Calculated properties

r2SCAN meta-GGA predicts that YCo2Ni3P3 (Cmcm) has a cell volume per atom of 12.7 Å^3/atom.
r2SCAN+rVV10 gives SnGeTe2 (R-3m) a cell volume per atom of 28.9 Å^3/atom.
r2SCAN+rVV10 gives Bi2GaTe3Cl3 (R-3) (no spin) a cell volume per atom of 30.3 Å^3/atom.
r2SCAN meta-GGA gives CdCN2 (R-3m) a cell volume per atom of 13.2 Å^3/atom. In the lab, it shows a volume of 13.10 Å³/atom (diffraction).
r2SCAN+rVV10 gives NiZrTiS4 (Cm) a cell volume per atom of 18.2 Å^3/atom.
r2SCAN meta-GGA predicts that Sr2CaMoO6 (R3) has a cell volume per atom of 14.7 Å^3/atom. In experiments on Sr2CaMoO6 (P21/c), the volume is 13.79 Å³/atom (diffraction).
r2SCAN meta-GGA gives PdCu4Zn2Sn (R3m) a cell volume per atom of 13.7 Å^3/atom.
r2SCAN meta-GGA gives SrPd2Ga2 (I4/mmm) a cell volume per atom of 20.1 Å^3/atom.
r2SCAN+rVV10 gives PtBr2 (C2/m) a cell volume per atom of 27.0 Å^3/atom.
r2SCAN+rVV10 predicts that Na2TiO3 (Imm2) has a cell volume per atom of 11.4 Å^3/atom.
r2SCAN meta-GGA predicts that Sr2Ir2GeAs (P21) has a cell volume per atom of 23.6 Å^3/atom.
DFT (PBE) gives LaPd2Ga (Cmcm) a cell volume per atom of 20.2 Å^3/atom.
r2SCAN+U gives Li3Al2VO6 (C2/m) a cell volume per atom of 8.4 Å^3/atom.
HSE06+D3 gives BiGaTe2Se (P3m1) a cell volume per atom of 29.9 Å^3/atom.
DFT (PBE) gives CdV2O4 (Fd-3m) a cell volume per atom of 11.8 Å^3/atom. When CdV2O4 (Fd-3m) is measured, the volume is 11.74 Å³/atom (diffraction).
HSE06 hybrid DFT predicts that Bi2TaO5F (Cm) has a cell volume per atom of 13.9 Å^3/atom.
DFT (PBE) predicts that BaGdAuSe3 (Cmcm) has a cell volume per atom of 27.6 Å^3/atom. In experiments on it, the volume is 26.25 Å³/atom (diffraction).
r2SCAN meta-GGA predicts that Cs2PtIrO4 (Amm2) has a cell volume per atom of 24.9 Å^3/atom.
HSE06 hybrid DFT gives Ba4Sr2Ta2O11 (P1) a cell volume per atom of 16.7 Å^3/atom.
r2SCAN meta-GGA gives KGdBe2Ge2 (P-3m1) a cell volume per atom of 21.4 Å^3/atom.
DFT (PBE) predicts that Cr5S7Cl (R3m) has a cell volume per atom of 17.8 Å^3/atom.
HSE06+D3 predicts that SiH3Cl (Cmc21) has a cell volume per atom of 16.5 Å^3/atom.
r2SCAN meta-GGA predicts that DyTmCO (R3m) has a cell volume per atom of 14.8 Å^3/atom.
r2SCAN+rVV10 gives Y2BrCl5 (P21/m) a cell volume per atom of 24.3 Å^3/atom.
r2SCAN+U+rVV10 gives kieserite-type NiSeO4·H2O a cell volume per atom of 10.1 Å^3/atom.
r2SCAN meta-GGA predicts that Li2ZnB2O5 (C2221) has a cell volume per atom of 8.0 Å^3/atom.
r2SCAN+U predicts that Li2MnSiO4 (Cm) has a cell volume per atom of 10.6 Å^3/atom. In the lab, Li2MnSiO4 (Pmn21) shows a volume of 10.52 Å³/atom (295 K, diffraction).
r2SCAN+rVV10 predicts that CuAlP2Se6 (P-31c) has a cell volume per atom of 22.3 Å^3/atom.
r2SCAN+U predicts that BiFeO3 (Cc) has a cell volume per atom of 13.6 Å^3/atom. Measurements on BiFeO3 (R3c) find a volume of 12.47 Å³/atom (295 K, diffraction).
HSE06 hybrid DFT predicts that LiCo2O4 (I41/amd) has a cell volume per atom of 8.9 Å^3/atom.
r2SCAN meta-GGA gives Gd2MgTe4 (Fd-3m) a cell volume per atom of 35.9 Å^3/atom.
r2SCAN+rVV10 predicts that NH4FeF3 (P-4m2) has a cell volume per atom of 7.9 Å^3/atom.